According to hybrid DFT (HSE06), AlN [Fm-3m] has a calculated band gap of 6.08 eV. In experiments on AlN (2H, P63mc), the band gap is 6.2 eV (300 K).

According to hybrid DFT (HSE06), Na4Ir3O8 [P4132, #213] has a calculated band gap of 1.20 eV.

According to r²SCAN+U, NiGeWO6 [Pbcn, #60] has a calculated band gap of 3.41 eV.

According to DFT (r2SCAN), Nb4SiC3 [P63/mmc, #194] has a calculated band gap of 0.00 eV.

According to DFT (r2SCAN), Gd3O4 [I4/mmm] has a calculated band gap of 0.00 eV.

At the r²SCAN+rVV10 level, Sr2SnC3 [P-1, #2] shows a calculated band gap of 0.00 eV.

According to DFT (r2SCAN), Ca2RuO5 [C2/c, #15] has a calculated band gap of 0.00 eV.

According to r²SCAN+U+rVV10, FeZrF7 [P-1] has a calculated band gap of 3.83 eV.

At the DFT (r2SCAN) level, NbWMn6 [Cm, #8] shows a calculated band gap of 0.00 eV.

According to DFT (r2SCAN), GeBO2 [C2, #5] has a calculated band gap of 0.20 eV.

At the hybrid DFT (HSE06) level, FeOsO4 [Cmmm, #65] shows a calculated band gap of 0.27 eV.

At the DFT (r2SCAN) level, SrZnSn5 [Pbam, #55] shows a calculated band gap of 0.00 eV.

At the DFT (r2SCAN) level, Sc2ZrO5 [Cmcm, #63] shows a calculated band gap of 5.03 eV.

According to hybrid DFT (HSE06), Mg3CdS4 [P-43m, #215] has a calculated band gap of 3.77 eV.

At the r²SCAN+U level, Nb2VO4 [C2/m, #12] shows a calculated band gap of 0.00 eV.

According to DFT (r2SCAN), Hf2TeSe [P-6m2, #187] has a calculated band gap of 0.00 eV.

At the DFT (r2SCAN) level, LiMnCoSb [F-43m, #216] shows a calculated band gap of 0.00 eV.

According to DFT (r2SCAN), AlWN3 [R-3] has a calculated band gap of 1.92 eV.

At the DFT (r2SCAN) level, ScGaO [P21/c, #14] shows a calculated band gap of 0.00 eV.

According to r²SCAN+rVV10, Nb3SbS6 [P-1, #2] has a calculated band gap of 0.00 eV.

At the r²SCAN+rVV10 level, CuNbO3 [C2/m, #12] shows a calculated band gap of 1.27 eV. Experiment gives it a band gap of 1.89 eV (powder, diffuse reflectance).

According to r²SCAN+U, Cu2SiO4 [P42/nnm] has a calculated band gap of 2.09 eV.

According to hybrid DFT (HSE06), RbBC8 [P-62m, #189] has a calculated band gap of 0.62 eV.

According to DFT (r2SCAN), Ca6Ti5VN12 [Pmm2] has a calculated band gap of 0.00 eV.

According to r²SCAN+rVV10, Sn2WO4 [Pbcn, #60] has a calculated band gap of 0.00 eV.

According to r²SCAN+rVV10, SbBSeS3 [P21/c] has a calculated band gap of 1.32 eV.

At the SCAN level, AlPO4 [P-6m2] shows a calculated band gap of 2.52 eV. When AlPO4 (phase not stated) is measured, the optical gap is 8.1 eV.

According to hybrid DFT (HSE06), GdScUO6 [Pmmn, #59] has a calculated band gap of 2.95 eV.

According to hybrid DFT (HSE06), Hf2ON2 [Immm, #71] has a calculated band gap of 1.91 eV.

According to hybrid DFT (HSE06), SrO [Pm-3m] has a calculated band gap of 4.33 eV. When SrO (rock-salt, Fm-3m) is measured, the band gap is 5.9 eV.

According to r²SCAN+rVV10, Pt3P4 [P21/c, #14] (spin-restricted) has a calculated band gap of 0.00 eV.

At the DD-r²SCANH with spin-orbit coupling level, tetragonal BaC2 [I4/mmm] shows a calculated band gap of 4.18 eV.